First-principles data

| Crystal | Symmetry | Case | measured | Theory | Remark | Result |
|---|---|---|---|---|---|---|
| Mg1 O2 Zn1 | Pmc2_1, No. 26 | +0.8% [100] uniaxial strain | - | PET-MAD-S 1.6 (machine-learned potential) | - | strain energy per atom 0.288 meV atom⁻¹; applied uniaxial stress (σ > 0 for tension) 0.984 GPa |
| In2 N6 Sc1 Y3 | Pmmm, No. 47 | +3% (001) biaxial strain, out-of-plane dimension fixed | - | DFT-LDA | - | theoretical energy band gap 0.00 eV |
| C1 Ge4 | C2/m, No. 12 | - | - | GFN1-xTB (tight binding) | - | lowest ω_opt(Γ) (< 0 if imaginary) 51.33 cm^-1 |
| AuAlSe2 | P-3m1 | - | - | r2SCAN meta-GGA | - | lowest ω_opt(Γ) (< 0 if imaginary) -54.52 cm^-1 |
| Zr2PtNiSn2 | R3m | +1.5% uniaxial strain along [1-100] | - | GW (G₀W₀@PBE) | - | theoretical energy band gap 0.92 eV |
| Al1 In5 Sb6 | P3m1, No. 156 | at the lattice parameters of Ga5AlSb6 | - | DFT (PBEsol) | without LO-TO splitting | maximum zone-center phonon frequency (no LO-TO splitting) 356 cm^-1 |
| Bi1 Ge1 Sb1 Te4 | I-4m2, No. 119 | - | - | PET-OMAD-S (machine-learned potential) | - | lowest ω_opt(Γ) (< 0 if imaginary) -91.65 cm^-1 |
| Nb1 P2 Ta1 | Imm2, No. 44 | - | - | MACE-MPA-0+D3(BJ) (machine-learned potential) | - | lowest ω_opt(Γ) (< 0 if imaginary) 131.5 cm^-1 |
| MoSTe | - | sheet | - | PBEsol+D3(BJ) | - | electron band mass 0.65 mₑ |
| S3 Se1 Sn1 W1 | P3m1, No. 156 | +2% (0001) biaxial strain, out-of-plane dimension fixed | - | PBE+D3(BJ) | doubtful | strain energy per atom 8.868 meV atom⁻¹ |
| β-yttrium disilicate | C2/m, No. 12 | ε_biax = -1.5% in the (001) plane | - | DFT (PBEsol) | - | electron band mass 0.51 mₑ |
| MoP | P63/mmc | started as P63/mmc | MoP (P-6m2): density = 7.34 g/cm³ | DFT (PBEsol) | - | mass per unit volume 7.468 g cm⁻³; avg. NN distance rNN 2.434 Å; a 3.200 Å; cell length c 12.73 Å; shortest interatomic distance involving Mo 2.430 Å |
| lutetium tantalate | I-4m2, No. 119 | - | - | DFT (PBE) | - | formation energy per atom -3.27 eV atom⁻¹ |
| CdNi3O4 | C2/m | +0.75% shear strain between [100] and [001] | - | SevenNet-l3i5 (machine-learned potential) | - | strain energy per atom 0.091 meV atom⁻¹; tangential stress 0.385 GPa |
| Hf3ZrO8 | P1 | - | - | SevenNet-l3i5 (machine-learned potential) | without LO-TO splitting | maximum zone-center phonon frequency (no LO-TO splitting) 733 cm^-1 |
| PBr3 | P63 | +0.5% biaxial strain in the (0001) plane | - | PET-OMat-S+D3(BJ) (machine-learned potential) | - | V/N 33.4 Å³ per atom |
| rock-salt calcium sulfide | - | +1.5% (001) biaxial strain, out-of-plane dimension fixed | - | DFT (PBE) | - | reciprocal of the direction-averaged inverse hole effective mass 0.514 mₑ; strain energy per atom 4.324 meV atom⁻¹; direction-averaged in-plane stress σip (positive for tension) 2.005 GPa |
| fluorite calcium fluoride | - | -0.5% [001] uniaxial strain | unstrained CaF2 (Fm-3m): band gap = 12.5 eV | PBE0@PBE | - | theoretical energy band gap 9.99 eV |
| Al1 As2 Ga1 | P3m1, No. 156 | - | - | DFT (PBEsol) | - | mass per unit volume 4.485 g cm⁻³; avg. NN distance rNN 2.454 Å; a 4.001 Å; cell length c 19.76 Å; ⟨d⟩ from the As site to its 4 NNs 2.456 Å |
| Cd1 Rb1 Sb1 | P4/nmm, No. 129 | ε_biax = +2.4% in the (001) plane | - | r2SCAN meta-GGA | - | out-of-plane strain normal to (001) -2.014 % |
| Ge1 Se6 Sn2 | P-31m, No. 162 | - | - | PBE+D3(BJ) | - | a 6.517 Å; cell length c 6.031 Å; mass per unit volume 5.868 g cm⁻³; avg. NN distance rNN 2.625 Å; distance from selenium to the closest atom in its first coordination shell 2.598 Å; first-shell Se bond distance (max.) 2.718 Å |
| Ge5 S4 Se4 Sn3 | - | freestanding sheet | - | DFT-LDA | - | electron band mass 0.16 mₑ |
| Ba1 Ca1 O6 Ti2 | P4/mmm, No. 123 | P4/mmm chemical order, 33% hetero-pairs | - | PBE0 | - | theoretical energy band gap 4.06 eV |
| rutile hafnium oxide | P4_2/mnm, No. 136 | - | - | DFT (PBEsol) | - | reciprocal of the direction-averaged inverse hole effective mass 2.066 mₑ |
| Mg2SSe | R3m | at 3 GPa | - | MACE-MPA-0 (machine-learned potential) | - | V/N 23.9 Å³ per atom |
| zinc-blende CdS | F-43m | - | CdS (P63mc): bulk modulus = 62 GPa | DFT (PBE) | - | bulk modulus B0 54 GPa |
| rock-salt hafnium nitride | - | P = 10 GPa | HfN (Fm-3m) at ambient pressure: Young's modulus = 420 GPa (ceramic, 298 K, 5% porosity), C12 = 119 GPa (295 K, neutron scattering); HfN (cubic, Fm-3m) at ambient pressure: shear modulus = 202 GPa; HfN (rock salt, Fm-3m) at ambient pressure: C11 = 679 GPa | DFT-LDA | - | DOS within ~0.2 eV of EF 0.285 states/eV per atom; mean Fermi velocity ⟨vF⟩ 11.41 10⁵ m/s; modulus of rigidity (Hill average) 195.0 GPa; Young's modulus (Voigt–Reuss–Hill average) 493.8 GPa; stiffness matrix element C11 793.1 GPa; stiffness matrix element C12 131.2 GPa |
| BaCuZrO4 | I4mm | at 8 GPa | - | DFT (PBEsol) | doubtful | DOS within ~0.2 eV of EF 0.098 states/eV per atom |
| C1 Cr4 Mo4 N7 | P3m1, No. 156 | - | - | MACE-MPA-0 (machine-learned potential) | - | V/N 9.2 Å³ per atom |
| zinc-blende magnesium selenide | - | - | - | PET-MAD-S 1.6 (machine-learned potential) | - | V/N 26.4 Å³ per atom |
| Ge1 Hf1 N8 Si4 | F-43m, No. 216 | - | - | DFT (PBE) | - | V/N 9.7 Å³ per atom |
| Ag2 Al1 As1 Co2 | P3m1, No. 156 | +3% [0001] uniaxial strain | - | optB86b-vdW | doubtful | net magnetic moment μ 0.00 Bohr magnetons per atom |